rMS-RPBEl predicts that Au4Mo [C2/m] (+2% biaxial strain in the (010) plane, other dimensions held) has a calculated electronic band gap of 0.0 eV.
PBEsol+D3(BJ) predicts that GePBr [P6_3mc] (at 2 GPa) has a calculated electronic band gap of 0.0 eV.
sX-LDA predicts that ULi2O4 [I4/mmm] has a calculated electronic band gap of 3.8 eV.
HSE06 predicts that CdMnSc2C [P4/mmm] (on the lattice of Sc2MnAuC) has a calculated electronic band gap of 0.0 eV.
SOGGA gives Ru5Cu2Ag [Cm] a calculated electronic band gap of 0.0 eV.
HSE06 predicts that Al2Ir3Mo [P4/mmm] has a calculated electronic band gap of 0.0 eV.
HSE06 gives TiSb3P [Pm] (+2% uniaxial strain along [010]) a calculated electronic band gap of 0.0 eV.
Experiment gives C22H14 (P-1) an optical gap of 1.84 eV (single crystal, 20 K, transmission EELS). HISS gives C22H14 [P-1] a calculated electronic band gap of 1.3 eV.
HSE06 gives Re3MoS4Te4 [R3m] a calculated electronic band gap of 0.0 eV.
r2SCAN gives Cu2ZnTiTe4 [Aem2] a calculated electronic band gap of 0.0 eV.
GW (G₀W₀@r²SCAN) predicts that SnBaF6 [Fm-3m] (+1.6% biaxial strain in the (111) plane, other dimensions held) has a calculated electronic band gap of 10.3 eV.
HSE06 predicts that Au2GaSn2 [Cmc21] (+2.4% uniaxial strain along [010], other dimensions held) has a calculated electronic band gap of 0.0 eV.
HISS predicts that VW2O6 [P4_2/mnm] (remark: doubtful) has a calculated electronic band gap of 0.6 eV.
vdW-DF3-opt1 predicts that TaGe [Immm] has a calculated electronic band gap of 0.0 eV.
r2SCAN predicts that AlMo2N [P6_3/mmc] has a calculated electronic band gap of 0.0 eV.
HSE06+D3(BJ) gives C10H6Ga2F4N4 [C2/m] (+3% uniaxial strain along [001]) a calculated electronic band gap of 5.0 eV.
r²SCAN-L gives Sc3Al [P4/mmm] (on the lattice of Pu3Al) a calculated electronic band gap of 0.0 eV.
r²SCAN+D3(BJ) predicts that Mo3TiSe6Te2 [Imm2] (at 8 GPa) has a calculated electronic band gap of 0.0 eV.
HSE06 gives Li8Hg [I4/mmm] a calculated electronic band gap of 0.0 eV.
BEEF-vdW gives Cu2SmLiP2 [P-3m1] a calculated electronic band gap of 0.0 eV.
r²SCAN50 predicts that MoSbF6 [R-3] has a calculated electronic band gap of 7.3 eV.
MN12-SX predicts that Hg3ZnSe3Te [Pmm2] has a calculated electronic band gap of 0.2 eV.
HSE06 gives Al3Pt2 [P-3m1] (+0.75% shear strain between [0001] and [1-100]) a calculated electronic band gap of 0.0 eV.
As measured, unstrained In2Te3 (F-43m) has a band gap of 1.0 eV (298 K). HSE06+D3 predicts that In2Te3 [Cmc2_1] (-0.5% biaxial strain in the (001) plane) has a calculated electronic band gap of 0.8 eV.